When Al₃BS₆ (space group P2₁/c, No. 14) is calculated with DFT-HSE06, the theoretical least direct gap is 3.89 eV. When Na₅Mn₂AlF₁₂ (space group P1̄, No. 2) is calculated with r2SCAN+U, the theoretical least direct gap is 3.24 eV. We ran DFT-HSE06 on CaCoTi₂O₆ (space group P4₂/nmc, No. 137) and found that its theoretical least direct gap is 3.14 eV, its density is 4.63 g/cm³ and its energy above competing phases is 32 meV/atom. We ran HSE06+D3 on MgAs₂Cl₂ (space group R3̄m, No. 166) and found that its theoretical least direct gap is 2.80 eV, its density is 3.56 g/cm³ and its energy above competing phases is 44 meV/atom. When GaSiSbTe (space group R3m) is calculated with HSE06+D3, the theoretical least direct gap is 1.45 eV, the density is 5.24 g/cm³ and the energy above competing phases is 97 meV/atom. When Mg₂GaAsN₄ (space group I4̄, No. 82) is calculated with DFT-HSE06, the theoretical least direct gap is 4.00 eV and the theoretical band gap with spin-orbit coupling is 4.00 eV. When CaInGaO₄ (space group Pnma, No. 62) is calculated with DFT-HSE06, the theoretical least direct gap is 4.28 eV and the density is 5.98 g/cm³. When calcium ferrite-type CaAl₂O₄ is calculated with DFT-HSE06, the theoretical least direct gap is 6.75 eV. We ran r2SCAN+rVV10 on germanium tetrabromide (space group I4̄3m, No. 217) and found that its theoretical least direct gap is 3.20 eV. When 2H-molybdenum ditelluride (space group P6₃/mmc, No. 194) is calculated with vdW-DF3-opt2, the theoretical least direct gap is 1.03 eV and the theoretical band gap with spin-orbit coupling is 0.66 eV. Experimentally, MoTe2 (P63/mmc) has a smallest direct gap of 1.03 eV (room-temperature photoluminescence) and a band gap of 0.83 eV (2H hexagonal). We ran DFT-HSE06 on Pt5SeS4 (space group P42/m) and found that its theoretical least direct gap is 1.65 eV. When LiAuGa2Te4 (space group I-42m) is calculated with DFT-HSE06, the theoretical least direct gap is 0.94 eV. We ran DFT-HSE06 on BiSn4PTe4 (space group R3m) and found that its theoretical least direct gap is 0.33 eV. When CdZn(CN2)2 (space group I-42d) is calculated with DFT-HSE06, the theoretical least direct gap is 3.70 eV. When NaLuMg₆S₈ (space group R3̄m, No. 166) is calculated with DFT-HSE06, the theoretical least direct gap is 3.97 eV, the density is 2.76 g/cm³ and the energy above competing phases is 29 meV/atom. When ZnGaAsS (space group Pmm2, No. 25) is calculated with DFT-HSE06, the theoretical least direct gap is 1.22 eV.